Simulation summary

crystal  symmetry  system  theory  remark  conduction band minimum below the vacuum level [eV]  experiment
CdPbSeTe  R3m, No. 160  (11-20) surface plane, 6.5 Å film  PBE  -  3.34  -
AlN  -  (10-10)-cut slab, about 14 Å thick, with In for the outermost Al  PBE  -  3.95  -
B2 CsCl  -  (110) surface plane, 5.7 Å film  PBEsol  -  1.02  -
chalcopyrite CuGaSe2  I-42d  (110) surface, 6.0 Å film  HSE06  -  4.41  CuGaSe2 (I-42d): electron affinity 4 eV
α-KBH<sub>4</sub>  F-43m, No. 216  (110) surface plane, 9.4 Å film  HSE06  -  0.98  -
Janus SnSSe  -  free-standing 2D crystal, 4 layers  revTPSS  doubtful  5.06  -
W4Se7S  R3m  sheet, 1 layer  r2SCAN+D3(BJ)  doubtful  3.59  -
AlGaNP  P3m1, No. 156  (11-20) surface plane, 7.0 Å film  WC  -  4.20  -
ordered CuIn<sub>0.5</sub>Al<sub>0.5</sub>O<sub>2</sub>  P-3m1, No. 164  (10-10) surface plane, 8.1 Å film  r2SCAN+rVV10  -  4.20  -
CuPN<sub>2</sub>  I-42d, No. 122  (110) surface plane, 7.7 Å film  r2SCAN  -  4.05  -
GaAlO3  R-3  (11-20) surface, 9.9 Å film  PBE0@PBE  -  4.14  -
zinc-blende CdS  F-43m  (110) surface, 18.6 Å film  PBEsol  -  4.66  CdS (P63mc): electron affinity 4.66 eV (photoemission ionisation energy minus band gap)
ordered Sn<sub>0.5</sub>Ge<sub>0.5</sub>O<sub>2</sub>  I4<sub>1</sub>md, No. 109  (110) surface plane, 4.6 Å film  LDA  -  6.47  -
wurtzite-derived MgGeN<sub>2</sub>  -  (010) surface plane, 13.3 Å film  LDA  -  3.74  -
RbF  Fm-3m  (001) surface, 13.7 Å film  HSE06@PBE  -  0.62  -
Sn2GeSeTe2  P3m1  (11-20) surface, 8.5 Å film  revTPSS  -  4.00  -